DFT results

cubic perovskite lead hafnate, under 12 GPa; GGA-PBE; cell volume per atom 13.4 A^3/atom; vs lab value: PbHfO3 (Pbam) at ambient pressure: volume 14.10 Å³/atom (100 K, diffraction)
trigonal Te (P3221); PBE+D3(BJ); cell volume per atom 32.1 A^3/atom; vs lab value: volume 33.94 Å³/atom (diffraction)